{"compound": "Ta2NbP3", "space_group": "P-6m2", "method": "PET-OMAD-S (machine-learned potential)", "remark": "without LO-TO splitting", "highest phonon wavenumber at q = 0 (without LO–TO splitting) [cm⁻¹]": 397}
{"compound": "AgCu2Al3", "space_group": "P2/m", "method": "r2SCAN", "mean atomic volume [Å^3/atom]": 14.3}
{"compound": "w-BN", "space_group": "P63mc", "system": "-1.2% biaxial strain in the (0001) plane", "method": "PBE", "perpendicular strain ε⊥ along the (0001) normal [%]": 0.140}
{"compound": "tetragonal KNbO3", "system": "uniaxially strained by -2.25% along [110]", "method": "r2SCAN", "remark": "without LO-TO splitting", "highest phonon wavenumber at q = 0 (without LO–TO splitting) [cm⁻¹]": 643, "experimental value": "unstrained KNbO3 (orthorhombic perovskite, Amm2): highest zone-centre phonon 600 cm⁻¹ (ceramic, 300 K, Raman)"}
{"compound": "D022 TaAl3", "space_group": "I4/mmm", "method": "EAM (force field)", "mean atomic volume [Å^3/atom]": 16.8, "experimental value": "volume 15.75 Å³/atom (293 K, diffraction)"}
{"compound": "WReS2Se2", "space_group": "P-6m2", "system": "+0.8% biaxial strain in the (11-20) plane", "method": "PBE+D3(BJ)", "mean atomic volume [Å^3/atom]": 18.4}
{"compound": "BC2As", "space_group": "Pmm2", "system": "biaxially strained by +2% in the (100) plane", "method": "PBEsol", "calculated VBM–CBM gap [eV]": 0.00}
{"compound": "TaVCo6", "space_group": "P-6m2", "method": "r2SCAN", "mean atomic volume [Å^3/atom]": 11.1}
{"compound": "PbSrTi2O6", "space_group": "P4/mmm", "method": "r2SCAN+rVV10", "calculated VBM–CBM gap [eV]": 2.21, "experimental value": "Pb0.5Sr0.5TiO3 (alloy): optical gap 3.55 eV (film)"}
{"compound": "Ba2YNbO6", "space_group": "P4/mmm", "method": "MACE-MPA-0+D3(BJ) (machine-learned potential)", "enthalpy of formation [eV atom⁻¹]": -3.21}
{"compound": "NaLiTaNbO6", "space_group": "R3", "method": "revPBE", "mean atomic volume [Å^3/atom]": 12.0}
{"compound": "VWN2", "space_group": "Pmm2", "method": "PBEsol", "mean atomic volume [Å^3/atom]": 9.3}